Calculated properties

tetragonal Er2OsCd (space group P4/mmm, tetragonal)
functional: r2SCAN+rVV10
average volume per atom: 21.7 Å^3/atom

tetragonal HfCuSi2(102) slab (space group P4/nmm, tetragonal)
functional: r2SCAN
vacuum work function: 4.50 eV

orthorhombic Zn2PN3 (space group Cmc21, orthorhombic)
functional: G0W0 with spin-orbit coupling
computed band-gap energy: 4.47 eV
measured: band gap = 3.7 eV (powder, diffuse reflectance)

BaSr2(PO4)2 (space group R-3m)
functional: r2SCAN
ρ_calc: 4.81 g/cc
signed distance to the hull of all other phases (positive above): 13 meV per atom
E_coh: 5.85 eV atom⁻¹

orthorhombic CaRh2O4 (space group Pnma, orthorhombic)
functional: r2SCAN+rVV10
net magnetic moment μ: 0.00 Bohr magnetons per atom

AlB2-type HfB2 (space group P6/mmm)
functional: r2SCAN
ρ_calc: 11.20 g/cc
signed distance to the hull of all other phases (positive above): -273 meV per atom
E_coh: 7.34 eV atom⁻¹
DOS(E_F): 0.09 per eV per atom
measured: density = 11.2 g/cm³ (AlB2 type, X-ray density), cohesive energy = 494 kcal/mol (derived from formation enthalpy at 298 K)

orthorhombic TiFe14Al(111) slab (space group Cmmm, orthorhombic), slab: large
functional: RPBE
RPBE adsorption energy of O: -1.369 eV

ScMgMo (space group P4/nmm)
functional: LDA
bulk modulus B: 79 GPa

rhombohedral TaNbC2(10-14) slab (space group R-3m, rhombohedral)
functional: PBEsol
vacuum work function: 3.76 eV

tetragonal Cs2V4O9 (space group I-42d, tetragonal)
functional: r2SCAN
shear modulus of elasticity: 20 GPa
Young's modulus: 51 GPa

tetragonal BaTe3(101) slab (space group P-421m, tetragonal)
functional: HSE06, as a correction to r2SCAN
IP (HSE06): 5.15 eV
HSE06 electron affinity: 3.63 eV

Ag2MgSnTe4 (space group I-42m), face: (1 0 2)
functional: a search for surface states (r2SCAN+rVV10)
computed total in-gap energy width of surface states: 0.00 eV
computed in-gap extent of occupied surface states above the bulk VBM: 0.00 eV
computed in-gap extent of unoccupied surface states below the bulk CBM: 0.00 eV

tetragonal SiS2
functional: r2SCAN, averaged at 300 K, over all directions
direction-averaged hole mass: 1.39 m_e

orthorhombic TcFe4(100) slab (space group Fmmm, orthorhombic)
functional: r2SCAN
vacuum work function: 3.89 eV

orthorhombic Y2Zn3(131) slab (space group Cmcm, orthorhombic)
functional: r2SCAN
surface formation energy: 1.12 J m-2

NaBeMnF5 (space group P-1)
functional: r2SCAN+U
net magnetic moment μ: 0.00 Bohr magnetons per atom

tetragonal AgCuZnSnTe4 (space group I-4, tetragonal)
functional: a search for surface states (r2SCAN+rVV10)
remark: may differ on a face or cut of like energy; a narrow gap among heavy atoms, without spin-orbit coupling
computed total in-gap energy width of surface states: 0.14 eV

rhombohedral Cd2P2Se6 (space group R-3, rhombohedral)
functional: DD-RSH-CAM
bandgap calculated with the DD-RSH-CAM functional: 2.49 eV
measured: band gap = 2.29 eV

monoclinic Ca4NCl5 (space group C2/m, monoclinic)
functional: r2SCAN+rVV10
net magnetic moment μ: 0.00 Bohr magnetons per atom

cubic SnF2 (space group Fm-3m, cubic)
functional: PBE0
computed band-gap energy: 5.11 eV

cubic K6CdBr8 (space group Fm-3m, cubic)
functional: r2SCAN+rVV10
electron self-trapping energy: 0.69 eV
energy of the self-trapped electron level below the conduction band edge: 2.16 eV

tetragonal MgZnSi2As4 (space group I-4, tetragonal), substitutional Ga on the Si site
functional: the study of a defect (r2SCAN, against HSE06's band edges)
formation energy of the defect with the Fermi level at mid-gap, under growth conditions that favour it: 0.18 eV

MnN (space group F-43m)
functional: r2SCAN
largest site-resolved magnetic moment: 2.84 Bohr magnetons
saturation magnetisation μ_0M_s: 0.00 T
absolute DOS spin polarization at E_F: 0.00 %
energy gain of the FM state over the most stable alternative spin configuration: -151 meV per magnetic atom
measured: MnN (θ, tetragonally distorted rocksalt, I4/mmm): ordered moment = 3.3 μB (for Mn, 298 K, neutron powder diffraction)

hexagonal Nd5Sb3 (space group P63/mcm, hexagonal)
functional: r2SCAN
enthalpy of formation: -1.15 eV atom⁻¹

tetragonal NiRuGa2(101) slab (space group P4/mmm, tetragonal), no spin
functional: r2SCAN
surface formation energy: 1.71 J m-2

Ba5Nb4O15 (space group P-3m1), (0001) surface, atoms: as cut
functional: r2SCAN+rVV10
semilocal ionization energy: 4.17 eV
electron affinity at the semilocal level: 0.98 eV

triclinic La8BiSc7O24 (space group P-1, triclinic)
functional: DD-r2SCANH with spin-orbit coupling
computed band-gap energy: 4.40 eV

Cd2Ge2As3P (space group C2)
functional: HSE06
computed band-gap energy: 0.73 eV

tetragonal Ag2MgSnS4 (space group P-42m, tetragonal)
functional: r2SCAN
shear modulus of elasticity: 15 GPa
Young's modulus: 42 GPa

orthorhombic Nb3B3C (space group Cmcm, orthorhombic)
functional: r2SCAN
average volume per atom: 10.5 Å^3/atom
measured: volume = 10.47 Å³/atom (diffraction)

triclinic Na6ZnZr3Si2O8(PO4)4 (space group P1, triclinic)
functional: r2SCAN+rVV10
depth of the in-gap state of the self-trapped hole: 2.55 eV
self-trapping energy E_ST of a hole: 1.119 eV

Na2Pd3O4 (space group Immm)
functional: r2SCAN
average volume per atom: 12.2 Å^3/atom